With HSE06, we obtain for rhombohedral Sc₅InAlN₇ [R3m, #160] a theoretical min. direct gap of 2.503 eV and a directionally averaged hole effective mass (harmonic mean) of 0.595 mₑ.
With HSE06+D3(BJ), we obtain for rhombohedral Cd₃InAlS₆ [R3m, #160] (at the lattice parameters of Zn₃InAlS₆) a theoretical min. direct gap of 0.995 eV.
With DD-RSH-CAM, we obtain for monoclinic CsRbLi₄Br₆ [C2/m, #12] a theoretical min. direct gap of 7.211 eV.
Calculations on monoclinic Ag₂CdSnSTe₃ [Cm, #8] (uniaxial strain ∥ [010]: -3%, transverse dimensions constant) with evGW0@r2SCAN yield a theoretical min. direct gap of 0.619 eV.
Calculations on delafossite copper indium oxide with HISS yield a theoretical min. direct gap of 3.693 eV.
With PBEsol0, we obtain for triclinic AlPS₃Se [P1, #1] (under biaxial strain of +1.6% in the (001) plane) a theoretical min. direct gap of 3.885 eV.
With r2SCAN, we obtain for rutile tin dioxide [P4₂/mnm, #136] (+1.5% shear, axes [001] and [110]) a theoretical min. direct gap of 1.732 eV. As measured, unstrained SnO2 (rutile, P42/mnm) has a band gap of 3.5 eV.
With SCAN+rVV10, we obtain for tetragonal RbKMgH₄ [I4mm, #107] (pressure: 10 GPa) a theoretical min. direct gap of 4.256 eV.
With HSE06+D3(BJ), we obtain for trigonal TiPtS₃Se [P3m1, #156] (+1.6% biaxial strain in (0001), no Poisson relaxation) a theoretical min. direct gap of 0.699 eV.
Calculations on tetragonal B₂NP [P4̄m2, #115] with HSE06 yield a theoretical min. direct gap of 1.310 eV.
With HSE06, we obtain for orthorhombic Pb₃S₂Se [Cmcm, #63] a theoretical min. direct gap of 0.832 eV.
Calculations on orthorhombic MgCdHgS₃ [Imm2, #44] with PBEsol yield a theoretical min. direct gap of 0.992 eV.
Calculations on tetragonal Sc₆GaN₇ [I4/mmm, #139] (at the lattice parameters of Sc₆InN₇) with r2SCAN yield a theoretical min. direct gap of 0.522 eV.
Calculations on rhombohedral barium titanate (-2.4% strain applied along the [11̄00] axis) with HSE06 yield a theoretical min. direct gap of 4.038 eV. In the lab, unstrained BaTiO3 (tetragonal, P4mm) shows a smallest direct gap of 3.05 eV (single crystal, 298 K, from k^2 extrapolation, optical absorption edge).
Calculations on cubic BaF2 [Fm-3m] (+1.6% biaxial strain in the (110) plane) with evGW@r2SCAN yield a theoretical min. direct gap of 11.02 eV. Experimentally, unstrained BaF2 (Fm-3m) has a smallest direct gap of 11.0 eV (far-UV reflectance).
Calculations on cubic Ca₆Ge₂O [Fm3̄m, #225] with r2SCANh yield a theoretical min. direct gap of 1.010 eV.
With HSE06, we obtain for orthorhombic BaClBr [Pnma, #62] a theoretical min. direct gap of 6.220 eV.
Calculations on In2O3 [C2/m] (+3% uniaxial strain along [100], other dimensions held) with PBEsol yield a theoretical min. direct gap of 0.550 eV. Measurements on unstrained In2O3 (cubic bixbyite, Ia-3) find a band gap of 2.9 eV.
Calculations on cubic Ba₃PCl₃ [Pm3̄m, #221] with TASK yield a theoretical min. direct gap of 2.212 eV.
With HSE06+D3(BJ), we obtain for rhombohedral C₅N₄ [R3c, #161] a theoretical min. direct gap of 7.491 eV.
Calculations on orthorhombic KRbAg₂O₄ [Amm2, #38] (pressure: 7.5 GPa) with HSE06 yield a theoretical min. direct gap of 2.702 eV.
Calculations on monoclinic HZO (HfZrO₄) [P2₁/m, #11] with sX-LDA yield a theoretical min. direct gap of 5.843 eV.
Calculations on orthorhombic Si₂CN₄ [Aea2, #41] with Hartree-Fock yield a theoretical min. direct gap of 13.01 eV.
Calculations on tetragonal Ba₂MgS₂Br₂ [I4/mmm, #139] (under biaxial strain of -2% in the (100) plane) with HSE06 yield a theoretical min. direct gap of 3.755 eV.